[r2SCAN] InTeI, Sb substituting for Te in a sheet, 25% Sb (remark: doubtful: the cell isn't fully relaxed): conduction band minimum below the vacuum level = 5.63 eV
[r2SCAN] AlNbN2 in R-3m: electronic density of states near the Fermi level (within about 0.2 eV) = 0.218 states/eV per atom
[MACE-MPA-0 (machine-learned potential)] AlIn₃Sb₃N in R3m, #160: average volume per atom = 28.0 A^3/atom
[PBEsol] LiNbO₃ in C2/c, #15: computed band gap = 3.65 eV; vs measured: LiNbO3 (R3c): band gap 3.97 eV (optical absorption edge)
[r2SCAN] PdPtSn₈ (100) surface in C222, #21, 6.4 Å slab: electronic density of states near the Fermi level (within about 0.2 eV) = 0.300 states/eV per atom
[PBE] GaAl₃B₂As₆ in Cm, #8: effective mass of electrons = 0.21 mₑ
[PBEsol] hcp Y in P63/mmc, (10-10) surface, 9.3 Å film: E_vac − E_F = 3.37 eV; vs measured: Y (hcp, P63/mmc): work function 3.1 eV (polycrystal)
[PW91] Bi2InSbTe6, sheet (remark: doubtful): ionization energy = 5.31 eV
[PBE] Si₂GeO₆ in C2, #5: average volume per atom = 13.7 A^3/atom
[PBE+D3] AgCuAl₂ (110) surface in P4mm, #99, 7.9 Å slab: E_vac − E_F = 4.32 eV
[HSE06@PBE] ε-GaSe, freestanding sheet, 3-layer-thick film: conduction band minimum below the vacuum level = 3.70 eV; vs measured: GaSe (phase not stated): electron affinity 3.35 eV
[PET-OMat-S+D3(BJ) (machine-learned potential)] Bi3SbTe6 in Cm, As substituting for Te (site 1 of 6), 1 in 18: substitution energy E_sub = 0.69 eV
[HSE06] PbHfS₃ in Pnma, #62: computed band gap = 2.29 eV
[HSE06] Li₂VAlO₄ (100) surface in Pmmn, #59, 10.1 Å slab: maximum local spin moment = 1.473 μB
[PBEsol] MnFe₄B₂Si in I4/mcm, #140: average volume per atom = 9.5 A^3/atom
[rev-vdW-DF2] Ge4S2SeTe in Pm, sheet, 1 layer: direction-averaged hole mass m_h (harmonic mean) = 0.379 mₑ
[r2SCAN] CoRu (11-20) surface in R-3m, #166, 7.7 Å slab (remark: doubtful: it includes the strain energy of another functional's geometry): surface formation energy = 2.52 J m⁻²
[MACE-MPA-0 (machine-learned potential)] Hf₃ZrO₈ in I-42m, #121, neutral V_{Hf} (site 2 of 2), 24-atom supercell, elemental reference states: defect formation enthalpy ΔH_f = 16.06 eV
[rev-vdW-DF2] SnGeSe2 in P21/m, sheet, 3 layers: cleaving energy = 0.46 J m⁻²
[PBEsol] In₂GaTe₃ in P-3m1, #164: electronic density of states near the Fermi level (within about 0.4 eV) = 0.403 states/eV per atom
[PBE] Se in P3₁21, #152, Cl_{Se}, biaxial ε_∥ = -2.25% on (0001), doping level 1/27 (remark: doubtful: it includes the strain energy of another functional's geometry): substitution energy E_sub = 0.43 eV
[PBE] Sn₂Ge₂CSi₇ in Cm, #8: crystallographic density D_x = 3.865 g/cc, average nearest-neighbor distance = 2.271 angstrom, lattice constant a = 12.92 angstrom, lattice constant b = 3.906 angstrom, lattice constant c = 11.11 angstrom, conventional unit cell angle β = 115.0 deg
[PET-OMat-S (machine-learned potential)] GaAl₂BN₄ in Fmm2, #42, neutral Ga_{Al} (site 1 of 2), 32-atom supercell, elemental reference states: defect formation enthalpy ΔH_f = 1.85 eV
[SevenNet-l3i5+D3(BJ) (machine-learned potential)] GeSn₃O₈ in P2/m, #10: incompressibility = 189 GPa